First-principles data

* PtNi₅(101) (P4/mmm, #123), 12.5 Å film: LDA net magnetic moment μ 0.59 μB/atom
* MnCo₂Al (Fm3̄m, #225): HSE06 net magnetic moment μ 1.32 μB/atom [measured: net moment = 1 μB/atom (at 4.2 K, by magnetometry, on a polycrystal)]